{"formula": "GeMn₄P₃Sr₂", "sg": "P4/mmm, no. 123", "xc": "r2SCAN", "maximum local magnetic moment [μ_B]": 3.60, "E(lowest non-FM order) − E(FM) [meV per magnetic atom]": -370}
{"formula": "ordered Cs₀.₅Na₁.₅ThF₆", "sg": "R3, no. 146", "xc": "r2SCAN", "incompressibility [GPa]": 22}
{"formula": "Br₂CrI", "sg": "C2/m, no. 12", "xc": "r²SCAN+rVV10", "remark": "the magnetic order is undecided", "maximum local magnetic moment [μ_B]": 2.88, "magnetic polarization J [T]": 0.30, "E(lowest non-FM order) − E(FM) [meV per magnetic atom]": 0.0}
{"formula": "GeI₃Rb", "sg": "P2₁2₁2₁, no. 19", "xc": "r²SCAN+rVV10", "total magnetic moment per atom [μB per atom]": 0.00}
{"formula": "LuFe4Si2", "sg": "P42/mnm", "case": "double counting: fixed, kelvin: 600", "xc": "PBEsol+DMFT at 600 K with a fixed double counting, paramagnetic", "DMFT bandgap Eg in the PM phase [eV]": 0.0, "DFT+DMFT mass enhancement factor": 2.4, "DMFT Sommerfeld coefficient Cel/T per formula unit [mJ/(mol K²)]": 61.0, "largest long-lived local moment along one axis in paramagnetic DMFT [μ_B]": 1.0, "max. local √⟨m_z²⟩ (DMFT) [μ_B]": 2.03}
{"formula": "Gd2Co7-type Co₇Th₂", "xc": "r2SCAN", "V/N [Å^3/atom]": 14.7, "observed": "Co7Th2 (P63/mmc): volume = 14.98 Å³/atom (diffraction)"}
{"formula": "ClSTa", "sg": "R3m, no. 160", "xc": "r²SCAN+rVV10", "V/N [Å^3/atom]": 19.2}
{"formula": "CsCuMg2Se3", "sg": "P42/mmc", "xc": "r²SCAN+rVV10", "V/N [Å^3/atom]": 26.5}
{"formula": "MnSbO2(OH)", "sg": "Cc", "xc": "BEEF-vdW", "total magnetic moment per atom [μB per atom]": 0.00}
{"formula": "Cs₃S₄Ta", "sg": "I4̄3m, no. 217", "xc": "HSE06", "V/N [Å^3/atom]": 38.4, "observed": "Cs3S4Ta (Pnma): volume = 35.46 Å³/atom (153 K, diffraction)"}
{"formula": "Co2SiO4", "sg": "I-42d", "xc": "r²SCAN+U", "maximum local magnetic moment [μ_B]": 2.52, "magnetic polarization J [T]": 0.00, "E(lowest non-FM order) − E(FM) [meV per magnetic atom]": -15, "observed": "Co2SiO4 (Pnma): ordered moment = 3.87 μB (single crystal, for Co, 2.5 K, Co1 (4a) site, neutron diffraction)"}
{"formula": "Ba₂BrCl₂Te", "sg": "I4/mmm, no. 139", "xc": "r2SCAN", "calculated Eg [eV]": 1.90}